{"compound": "C40 TiSi2", "space_group": "P6222", "system": "+0.5% uniaxial strain along [1-100]", "method": "HSEsol", "volume [Å³/atom]": 14, "measured": "unstrained TiSi2 (Fddd): volume 14.14 Å³/atom (diffraction)"}
{"compound": "InAlPAs", "space_group": "P3m1", "system": "-1.5% uniaxial strain along [1-100]", "method": "HSE06", "volume [Å³/atom]": 24}
{"compound": "LaScH2ClI3", "space_group": "P3m1", "method": "rVV10", "volume [Å³/atom]": 25}
{"compound": "CdGa₂PbAs₄", "space_group": "No. 121", "method": "r2SCAN", "volume [Å³/atom]": 26}
{"compound": "Ni₂IrPtCu₂Al₂", "space_group": "No. 115", "method": "r2SCAN", "volume [Å³/atom]": 13}
{"compound": "LiAgHgSnS3Te", "space_group": "Cc", "method": "PET-OMat-S (machine-learned potential)", "volume [Å³/atom]": 27}
{"compound": "ordered Mg₀.₅Cd₀.₅S", "space_group": "No. 156", "method": "PBEsol", "volume [Å³/atom]": 24}
{"compound": "Al₃NbMo₄", "space_group": "No. 123", "method": "PBEsol", "volume [Å³/atom]": 15}
{"compound": "InTe", "space_group": "No. 225", "system": "+2.4% uniaxial deformation along [111]", "method": "r2SCAN", "volume [Å³/atom]": 30, "measured": "unstrained InTe (Fm-3m): volume 29.22 Å³/atom (diffraction)"}
{"compound": "ZrMnGe", "space_group": "P-62m", "system": "spins parallel", "method": "PBEsol", "volume [Å³/atom]": 16}
{"compound": "Sn₃Hg₃Se₅Te", "space_group": "No. 156", "method": "MACE-MPA-0 (machine-learned potential)", "volume [Å³/atom]": 27}
{"compound": "Sr₄O₂TeSe", "space_group": "No. 38", "method": "PBEsol", "volume [Å³/atom]": 26}
{"compound": "Ba₂ZnAsBi", "space_group": "No. 36", "method": "PBEsol", "volume [Å³/atom]": 33}
{"compound": "Zr₃Ru₃Ge₂Si", "space_group": "No. 189", "method": "PBEsol", "volume [Å³/atom]": 16}
{"compound": "MoRh₂Pt", "space_group": "No. 25", "system": "+2.25% uniaxial deformation along [010]", "method": "PBEsol", "volume [Å³/atom]": 14}
{"compound": "Nb₃W₃Mo₂", "space_group": "No. 35", "system": "+1% uniaxial deformation along [100]", "method": "SevenNet-l3i5 (machine-learned potential)", "volume [Å³/atom]": 17}